{"compound": "InAs", "space_group": "I-4m2, no. 119", "system": "-1% biaxial strain in the (001) plane", "method": "r2SCAN+rVV10", "calculated ε(lowest unoccupied) − ε(highest occupied) [eV]": 0.068}
{"compound": "GeSi2N4", "space_group": "Imma", "method": "GFN1-xTB (tight binding)", "calculated max. energy gap near EF [eV]": 1.290, "calculated ε(lowest unoccupied) − ε(highest occupied) [eV]": 1.290}
{"compound": "δ′-NbN", "space_group": "P6_3/mmc, no. 194", "system": "neutral native nitrogen interstitial (N(i)), 36-atom cell, Nb-rich growth conditions", "method": "WC", "remark": "doubtful: it includes the strain energy of another functional's geometry", "defect formation enthalpy ΔHf [eV]": 6.73}
{"compound": "RuPdSi4", "space_group": "R-3m, no. 166", "system": "(11-20) surface plane, 6.0 Å thin film", "method": "PBE", "near-Fermi-level density of states (DOS, window half-width ≈ 0.2 eV) [states/eV per atom]": 0.457}
{"compound": "MgTiNi2Bi2", "space_group": "R3m, no. 160", "system": "(11-20) surface plane, 4.3 Å thin film", "method": "PBE", "E_vac − E_CBM [eV]": 3.59}
{"compound": "CaMg2Bi2", "space_group": "P-3m1, no. 164", "system": "(11-20) surface plane, 7.1 Å thin film", "method": "PBEsol", "specific surface energy [J/m²]": 0.64}
{"compound": "In2Al5", "space_group": "C2/m", "system": "(100) surface, 8.9 Å film", "method": "LDA", "vacuum work function [eV]": 4.28}
{"compound": "Cd2PI", "space_group": "P3m1, no. 156", "system": "(11-20) surface plane, 6.5 Å thin film", "method": "PBEsol", "ionization energy [eV]": 5.42}
{"compound": "AgAl5S8", "space_group": "F-43m, no. 216", "system": "neutral silver-on-sulfur antisite (AgS) (next to 1 Ag and 3 Al), 28-atom supercell", "method": "PBE", "mean outward relaxation of the nearest neighbours around the defect [Å]": 0.222, "maximum host-atom displacement [Å]": 0.721}
{"compound": "SiGe", "space_group": "Cm", "system": "As substituting for Ge (next to 3 Ge and 1 Si), under -1% of biaxial strain in the (10-10) plane ({211} on the underlying cubic axes), 8.33% As", "method": "PBEsol", "calculated ε(lowest unoccupied) − ε(highest occupied) [eV]": 0.000}
{"compound": "fluorite-type AuIn2", "system": "silicon at the indium position (SiIn), site fraction 1/16", "method": "PBEsol", "near-Fermi-level density of states (DOS, window half-width ≈ 0.4 eV) [states/eV per atom]": 0.323}
{"compound": "B19′ NiTi", "system": "(010) surface plane, 8.0 Å thin film", "method": "r2SCAN+rVV10", "remark": "doubtful: it includes the strain energy of another functional's geometry", "specific surface energy [J/m²]": 2.64}
{"compound": "α-TiNI", "space_group": "Pmmn, no. 59", "method": "LDA", "V/N [Å3/atom]": 20.0, "measured": "volume = 20.68 Å³/atom (diffraction)"}
{"compound": "Si5C", "space_group": "Imm2", "system": "(100) surface, 7.1 Å film", "method": "PBEsol", "vacuum work function [eV]": 4.94}
{"compound": "ZnS", "space_group": "P4_2/mnm, no. 136", "system": "(001) surface plane, 15.2 Å thin film", "method": "r2SCAN", "ionization energy [eV]": 6.29, "measured": "ZnS (phase not stated): ionisation energy = 7.5 eV"}
{"compound": "ordered GaTe0.75Se0.25", "space_group": "P3m1, no. 156", "system": "neutral gallium-on-tellurium antisite (GaTe) (site 1 of 3), biaxial ε∥ = +2.25% on (0001), 32 atoms/cell", "method": "PBE+D3(BJ)", "remark": "doubtful: the moment doesn't fit the electron count, so bands are partly filled on this k-mesh", "cell spin magnetic moment [μB]": 0.778, "largest local spin magnetic moment μ_spin [μB]": 0.100}
{"compound": "GaAl5As6", "space_group": "P3m1", "system": "neutral H interstitial, 36-atom cell, from the pure elements", "method": "RPBE", "remark": "doubtful: it includes the strain energy of another functional's geometry", "defect formation enthalpy ΔHf [eV]": 1.79}
{"compound": "NaBi", "space_group": "P4/mmm, no. 123", "system": "(110) surface plane, 9.6 Å thin film", "method": "PBEsol", "⟨dNN⟩ [Å]": 3.246, "distance between the top and bottom atomic planes of the slab [Å]": 7.600, "closest atom–atom distance [Å]": 3.141}
{"compound": "ordered Sn0.5Si0.5O2", "space_group": "C2, no. 5", "method": "RPBE+D3", "V/N [Å3/atom]": 17.8}
{"compound": "TiTaSiGe", "space_group": "Cm, no. 8", "system": "(010) surface plane, 3.6 Å thin film", "method": "PBE", "specific surface energy [J/m²]": 1.70}
{"compound": "Pb4SSe2Te", "space_group": "Cm", "system": "sheet, 1 layer", "method": "rev-vdW-DF2", "ΔEf [eV/atom]": -0.36}
{"compound": "Na2LiGaAs2", "space_group": "Cmce, no. 64", "system": "(110) surface plane, 4.6 Å thin film", "method": "LDA", "ionization energy [eV]": 3.83}
{"compound": "TaNbCS", "space_group": "Imm2, no. 44", "system": "(010) surface plane, 7.9 Å thin film", "method": "PBEsol", "specific surface energy [J/m²]": 2.65}
{"compound": "Sc2AgTiN4", "space_group": "P-6m2, no. 187", "system": "neutral vacancy on the titanium sublattice (VTi), 32-atom supercell, elemental reference states", "method": "PBEsol", "defect formation enthalpy ΔHf [eV]": 7.52}